[DFT-LDA] WSSe [P-6m2, No. 187]: mean electron mass = 0.41 electron masses
[HSE06+D3(BJ)] TiMo2TaS8 [P-6m2], +1.6% uniaxial strain along [1-100]: density of states within about 0.4 eV of the Fermi level = 0.198 states/eV per atom
[r²SCAN] ordered Mg0.25Cd0.5Hg0.25S [I-42m, No. 121]: volume = 24.8 Å³ per atom
[PET-OMat-S (machine-learned potential)] Sr2LaInTe4 (strontium lanthanum indium telluride) [P2/m, No. 10]: shear modulus (Hill average) = 17.64 GPa, Young's modulus (Hill average) = 44.58 GPa, Poisson's ratio (Hill average) = 0.263, longitudinal speed of sound in a polycrystal = 3.248 km/s, transverse speed of sound in a polycrystal = 1.841 km/s, elastic Debye temperature = 182.2 K
[PET-OMat-S (machine-learned potential)] MgPb3Sn2Te6 [P3m1]: elastic constant C44 = 29.69 GPa, Poisson's ratio (Hill average) = 0.295, longitudinal speed of sound in a polycrystal = 3.041 km/s, transverse speed of sound in a polycrystal = 1.639 km/s, elastic Debye temperature = 169.6 K
[r2SCAN+D3(BJ)] SiCl4 [I-43m], at 1.5 GPa: mean electron mass = 0.86 electron masses
[r²SCAN] ordered Cd0.4Zn0.6S0.4Se0.6 [Imm2, No. 44]: elastic Debye temperature = 249.3 K
[r²SCAN] Nb3Ti2Mo2 intermetallic [R-3m, No. 166], at the lattice parameters of Nb3W2Mo2: mean distance to the nearest neighbour = 2.673 Å, mean distance from the Ti site to its 14 nearest neighbours = 2.966 Å
[HSE] ordered ScSb0.5As0.25P0.25 [P-3m1, No. 164]: density of states within about 0.2 eV of the Fermi level = 0.152 states/eV per atom
[SG4] La2Cu2Au3 intermetallic [C2/m, No. 12], under an applied pressure of 3 GPa: computed band gap = 0.00 eV
[GGA-PBEsol] PuIn3 intermetallic [Pm-3m, No. 221] (remark: not the ground state; doubtful): net moment = 1.41 μB per atom
[GGA-PBEsol] α-B2O3 [P3121, No. 152], ε_[0001] = +3%, uniaxial: volume = 9.4 Å³ per atom [expt.: unstrained B2O3 (P3121): volume = 9.05 Å³/atom (diffraction)]
[r²SCAN] Ga2B2As3Sb [P3m1, No. 156], under biaxial strain of +2% in the (10-10) plane, other dimensions fixed: mean distance to the nearest neighbour = 2.268 Å, shortest distance from Sb to its first shell of neighbours = 2.533 Å, longest distance from Sb to its first shell of neighbours = 2.677 Å
[r²SCAN] ZnCd5S3Te3 [Cm, No. 8]: mean electron mass = 0.12 electron masses
[r²SCAN] ScAg2O4 [I41/a], +0.75% uniaxial strain along [001]: lattice constant a = 5.731 Å, lattice constant c = 9.886 Å, density = 6.642 g/cm³, mean distance to the nearest neighbour = 2.084 Å, shortest distance from O to its first shell of neighbours = 2.063 Å, longest distance from O to its first shell of neighbours = 2.351 Å
[HSE12s] MgIn7 [Fm-3m] (remark: doubtful): density of states within about 0.2 eV of the Fermi level = 0.481 states/eV per atom
[r2SCAN+rVV10] NiAs-type ScTe: computed band gap = 0.00 eV
[LDA (VWN)] Cu3Au-type Cu3Pd, ε_[001] = +2%, uniaxial: density of states within about 0.2 eV of the Fermi level = 0.389 states/eV per atom, mean Fermi velocity = 6.775 10⁵ m/s
[GGA-PBEsol] Ti3AuIn2 intermetallic [P4/mmm, No. 123]: volume = 17.7 Å³ per atom
[PBEsol+D3(BJ)] SbGaO2S [P4mm, No. 99]: energy of formation = -1.29 eV per atom
[r²SCAN] ZnTe (zinc telluride) [R3m, No. 160]: hole mass (harmonic mean over directions) = 0.276 m_e, shear modulus (Hill average) = 24.95 GPa, Young's modulus (Hill average) = 64.08 GPa, elastic constant C11 = 85.63 GPa, elastic constant C12 = 35.68 GPa [expt.: ZnTe (F-43m): shear modulus = 23.4 GPa, Young's modulus = 61.1 GPa; ZnTe (zincblende, F-43m): hole mass = 0.68 m_e (300 K)]
[optPBE-vdW] VNa2S2F [C2/m, No. 12] (remark: doubtful: it includes the strain energy of another functional's geometry): energy of formation = -1.74 eV per atom
[RPA@PBEsol] TiCoCuZn intermetallic [F-43m, No. 216] (remark: doubtful: it includes the strain energy of another functional's geometry): energy of formation = -0.18 eV per atom
[SCAN+rVV10] SrOsF6 (strontium osmium fluoride) [R-3m, No. 166]: largest spin moment on one atom = 1.613 μB